First-principles data

rhombohedral MgSc₂MnO₆(112̄0) (R3̄, rhombohedral), slab thickness = 5.3 Å; r2SCAN+rVV10; theoretical band gap: 1.58 eV
tetragonal NbWO₄(110) (I4₁md, tetragonal), slab thickness = 7.3 Å; HISS; theoretical band gap: 0.00 eV
orthorhombic RbLiBr₂ (Immm, orthorhombic); PBEsol+D3(BJ); theoretical band gap: 4.09 eV
orthorhombic Rb₂PdO₂(010) (Immm, orthorhombic), slab thickness = 9.2 Å; HSE12s; theoretical band gap: 1.47 eV
ε-FeSi (P213), (001) surface, 6.6 Å film; HSE06; theoretical band gap: 0.00 eV; vs lab value: bulk FeSi (P213): band gap = 0.04 eV (approximate value, correlation-induced gap)
orthorhombic MnFeGe(010) (Pmmn, orthorhombic), slab thickness = 3.8 Å; HSE12s; theoretical band gap: 0.00 eV
orthorhombic KLaYMnO₅ (Imm2, orthorhombic); HSE06 (remark: doubtful); theoretical band gap: 1.06 eV
tetragonal CaZr₄Zn₅(101) (P4/mmm, tetragonal), slab thickness = 9.9 Å; HSE06; theoretical band gap: 0.00 eV
cubic MoMnIrSi (F4̄3m, cubic); PBEsol+SOC (remark: doubtful); theoretical band gap: 0.00 eV
ScAsTe (P4/nmm), (100) surface, 3.9 Å film; HSE06; theoretical band gap: 0.68 eV
rhombohedral SnHgSe₂ (R3m, rhombohedral); HSE06+D3(BJ); theoretical band gap: 0.76 eV
Tl3AgH4 (Imm2); r2SCAN; theoretical band gap: 0.17 eV
monoclinic Ca₃HfSn₂N₆ (C2/m, monoclinic); MS0; theoretical band gap: 1.98 eV
monoclinic HgPb₂Br₄(110) (C2/m, monoclinic), slab thickness = 4.2 Å; HSEsol; theoretical band gap: 3.08 eV
tetragonal La₈Zn(110) (I4/mmm, tetragonal), slab thickness = 22.6 Å; EV93; theoretical band gap: 0.00 eV
A15 Mo(001), slab thickness = 10.6 Å; HSE06; theoretical band gap: 0.00 eV; vs lab value: bulk Mo (Im-3m): band gap = 0 eV (a metal, no gap)